Computed values

HgZn3S4 (No. 115) by PBE+D3(BJ) => min. optical phonon freq. at Γ (imag. as negative) 35.06 1/cm
MnP-type FeAs (No. 62), -1.5% biaxial strain in the (001) plane by PBEsol => net magnetic moment μ 0.0 μ_B/atom
YSc2AlN4 (No. 139) by PBEsol => density 4.750 g/cc, mean distance to the closest neighbouring atom 2.142 angstrom, lattice constant a 4.567 angstrom, c lattice constant 8.779 angstrom, mean Al-site bond distance (CN = 6) 2.197 angstrom
GeSi7C8 (No. 6), on the lattice of SnSi7C8 by GFN1-xTB (tight binding) => effective mass of electrons 0.55 m_e
WRu3O8 (No. 10), +1.5% biaxial strain in the (001) plane by r²SCAN => distance from oxygen to the furthest atom in its first coordination sphere 2.080 angstrom, lattice strain perpendicular to the (001) planes -2.226 %
YAlN2 (No. 166) by r²SCAN (remark: without LO-TO splitting) => highest optical phonon frequency at Γ 696 1/cm
Zn3SiGe2N6 (No. 12) by r²SCAN (remark: doubtful) => effective mass of electrons 0.37 m_e
rhombohedral AlF3 by r²SCANh => calculated smallest valence-to-conduction band gap at the same k-point 9.548 eV; vs experimental value: band gap = 11.0 eV (approximate value)
CsLiCoF4 (No. 123) by PBEsol+U => largest atomic spin magnetic moment 2.729 μB
InGa4Bi5 (No. 160) by PBE => atomic volume 35 A^3/atom
KBa2Ni3O6 (No. 69) by PBE+U => formation energy from the elements -1.7 eV per atom
Ge2SSe, sheet, +4% uniaxial strain along a shortest lattice vector, other dimensions held by rev-vdW-DF2 => electron affinity (EA) 3.7 eV
HgCdSSe (No. 25) by PBE => min. optical phonon freq. at Γ (imag. as negative) 27.45 1/cm
Mn2S3O8 (No. 15) by r²SCAN => net magnetic moment μ 0.0 μ_B/atom
W3MoO12 (P4/mmm), -2% biaxial strain in the (110) plane by HSE06@PBE => calculated smallest valence-to-conduction band gap at the same k-point 1.828 eV
In2Al5 (No. 12) by PBEsol => atomic volume 19 A^3/atom
Cu4OS (No. 215), +2% uniaxial strain along [111], other dimensions held by PBEsol (remark: doubtful) => one-third of the trace of the high-frequency dielectric tensor 9.533, polarization-averaged long-wavelength refractive index 3.088
Ti2PbSnO6 (No. 148) by PBEsol (remark: doubtful) => effective mass of electrons 2.29 m_e
Bi4PO4I (C2/m) by PBE => density 8.540 g/cc, mean distance to the closest neighbouring atom 2.425 angstrom, lattice constant a 12.96 angstrom, b 3.907 angstrom, c lattice constant 8.367 angstrom, cell angle beta (conventional cell) 103.9 °
NiFe (No. 221), at 7.5 GPa by PBE => net magnetic moment μ 1.7 μ_B/atom; vs experimental value: Fe0.5Ni0.5 (alloy, Fm-3m) at ambient pressure: saturation moment per atom = 1.69 μB (experimental value quoted from Swartzendruber et al.)
InGaNAs (Cm) by LDA => bulk modulus B 78 GPa
LiScO2 (No. 194) by PBE => formation energy from the elements -2.8 eV per atom
CoVO4 (No. 65) by PBEsol => density of electronic states g(E) within roughly 0.2 eV on either side of the Fermi level 0.477 states/eV per atom
Al4P2AsSb (No. 25) by SevenNet-0 (machine-learned potential) (remark: without LO-TO splitting) => highest optical phonon frequency at Γ 383 1/cm
Mg3ZnO4 (No. 221), +3.6% shear strain between [001] and [110] by RPBE => strain-induced change in total energy 4.853 meV/atom, shearing stress 4.340 GPa
MgZnSe2 (No. 115), -0.5% biaxial strain in the (100) plane by LAK => effective mass of electrons 0.19 m_e
InSn3 (Fm-3m), -0.8% uniaxial strain along [111] by r²SCAN => density of electronic states g(E) within roughly 0.2 eV on either side of the Fermi level 0.570 states/eV per atom, strain-induced change in total energy 0.303 meV/atom, longitudinal stress in uniaxial tension (+) or compression (−) -0.011 GPa
InGaP2 (No. 8), +0.75% uniaxial strain along [100] by PET-OMat-S (machine-learned potential) => atomic volume 24 A^3/atom
h-BN (No. 194), +2% biaxial strain in the (0001) plane by rev-vdW-DF2 => lattice strain perpendicular to the (0001) planes 0.326 %
2H-NbSe2, +1% biaxial strain in the (0001) plane by PBEsol => density of electronic states g(E) within roughly 0.2 eV on either side of the Fermi level 0.919 states/eV per atom
LaCrCo4 (No. 71) by PBE => largest atomic spin magnetic moment 1.990 μB
In4PAsSb2 (I-4), +1.5% biaxial strain in the (001) plane by PBE+D3(BJ) => calculated energy gap 0.0 eV